SrBa2SeO6 [Fm-3m] by PBEsol -> ε(0) 19.2
ordered Ta0.5Nb0.5Te2, 2D sheet by BLYP -> DOS within ~0.2 eV of EF 0.930 states/eV per atom
Ag [Fm-3m] by r2SCAN -> bulk modulus 104 GPa; vs measured: bulk modulus 100 GPa (approximate value)
TiSiC2 [P3m1] by PBE (remark: doubtful) -> conduction-band effective mass 0.69 m0
Hf2GeSiO8 [Cmmm] by PBE -> minimum optical phonon frequency ω_min at the Γ point (imaginary modes negative) 68.41 cm-1
Co3Ge2 [P-6m2] by optB88-vdW -> magnetic moment 0.36 μB/atom
Mo2NbN3 [P-3m1] by BLYP (remark: doubtful: it includes the strain energy of another functional's geometry) -> formation enthalpy -0.47 eV atom⁻¹
CrHf4CN4 [R3m] by PBE -> DOS within ~0.2 eV of EF 0.248 states/eV per atom, spin polarisation near the Fermi level -11.35 %, highest spin magnetic moment among all atomic sites 2.163 μ_B
calcite-type gallium borate [R-3c], +3% isotropic strain within the (10-10) plane by HSE06@PBE -> calculated direct band gap 5.510 eV
HfTi2VN4 [P2/m] by PET-OMat-S (machine-learned potential) -> Hill-averaged shear modulus GH 146.2 GPa, E_Hill 369.2 GPa, Poisson's ratio (Voigt–Reuss–Hill average) 0.263, aggregate compressional wave velocity VP 7.582 km/s, polycrystalline shear wave velocity 4.301 km/s, elastic-constant Debye temperature TD 660.6 K
AgLiBi2O6 [R3] by MACE-MPA-0 (machine-learned potential) -> bulk modulus 86 GPa
ordered MoSe1.5Te0.5 [P3m1] by GW (G₀W₀@LDA) (remark: doubtful) -> calculated bandgap 0.72 eV; vs measured: MoSe1.5Te0.5 (alloy, P63/mmc): optical gap 1.42 eV (1 layer, photoluminescence peak)
InCa2 [Pnma], +1% isotropic strain within the (001) plane by PET-OMAD-S (machine-learned potential) -> energy difference ΔE with respect to the unstrained lattice 1.124 meV per atom, mean biaxial stress (tension positive) 0.575 GPa
CrSe3 [Ama2] by PBE+D3(BJ) (remark: doubtful) -> cell volume per atom 23.3 Å³/atom
beta-Si3N4 [P63/m], -1.2% biaxial strain in the (0001) plane by LDA -> energy difference ΔE with respect to the unstrained lattice 5.628 meV per atom, mean biaxial stress (tension positive) -6.961 GPa
vanadium(III) chloride [R-3], +1.5% isotropic strain within the (0001) plane by r2SCAN (remark: not the ground state) -> highest spin magnetic moment among all atomic sites 1.766 μ_B
ordered Al0.875In0.125N [Cmmm] by PBE (remark: doubtful) -> hole effective mass mh* harmonically averaged over directions 0.612 m0
Sn3TiS2Se6 [P3m1] by PBE+D3(BJ) (remark: doubtful: the gap is so narrow that the bands may be inverted) -> hole effective mass mh* harmonically averaged over directions 0.716 m0
GaIn3Se2S2 [P3m1] by rev-vdW-DF2 -> calculated direct band gap 0.215 eV
BiAlO3 [R3m], +3% biaxial strain in the (0001) plane, other dimensions held by PBEsol -> hole effective mass mh* harmonically averaged over directions 1.392 m0, energy difference ΔE with respect to the unstrained lattice 21.77 meV per atom, mean biaxial stress (tension positive) 9.936 GPa
TiSi2O6 [C222], uniaxial strain ε = -2% along [100] by PBEsol -> energy difference ΔE with respect to the unstrained lattice 2.053 meV per atom, σ (uniaxial, tension positive) -2.016 GPa
Mg2PbSbBr3 [P4/mmm], at 0.5 GPa by MACE-MPA-0 (machine-learned potential) -> cell volume per atom 30.6 Å³/atom
L12 Pt3Pd by PBE -> cell volume per atom 15.5 Å³/atom
wurtzite cadmium selenide [P63mc], uniaxial strain ε = -2% along [0001] by PET-OMat-S (machine-learned potential) -> minimum optical phonon frequency ω_min at the Γ point (imaginary modes negative) 35.75 cm-1